Simulation summary

| Formula | Space group | Case | Method | Remark | Result | observed |
|---|---|---|---|---|---|---|
| PSc | P6₃/mmc | - | MACE-MPA-0 (machine-learned potential) | - | bulk modulus K 88 GPa | - |
| CsI | Fm-3m | - | GGA-PBEsol | without LO-TO splitting | highest optical phonon frequency at Γ 62 cm^-1 | CsI (Pm-3m): highest zone-centre phonon 63.7 cm⁻¹ (give or take 1.7) |
| CdMgTe₃Zn | P3m1 | - | r²SCAN | - | volume 32.5 A^3/atom | - |
| C₂GeSi₃ | P3m1 | at 20 GPa | GGA-PBE | - | D(E) averaged from about 0.4 eV below to about 0.4 eV above EF 0.161 states/eV per atom | - |
| S₂Se₈Ti₃V₂ | P3m1 | - | PBE+D3(BJ) | - | volume 19.3 A^3/atom | - |
| BaC₂MgO₆ | R-3m | - | HSE06@PBE | - | calculated Eg (direct) 6.258 eV | - |
| HfN₂Zr | C2/m | - | LDA | doubtful: it includes the strain energy of another functional's geometry | formation energy per atom -2.18 eV atom⁻¹ | - |
| AlCu₃Ga₂O₆ | C2/m | - | GGA-PBE | - | mean distance d_avg of the 6 nearest atoms from the Ga site 2.017 Å | - |
| wurtzite AlN | P63mc | - | GGA-PBE | - | lowest optical-branch frequency at the BZ center (negative for an imaginary mode) 236.5 cm^-1; one-third of the trace of the high-frequency dielectric tensor 4.550 | electronic permittivity 4.6 |
| LaTaO4 | Cmc21 | - | GGA-PBE | doubtful | hole effective mass (harmonic mean over directions) 2.829 m₀ | - |
| CoPt2Ni | I-4m2 | - | r²SCAN | - | magnetization M 0.89 μB per atom | - |
| LaO₂STi | P4/mmm | at 6 GPa | GGA-PBE | - | volume change -4.170 % | - |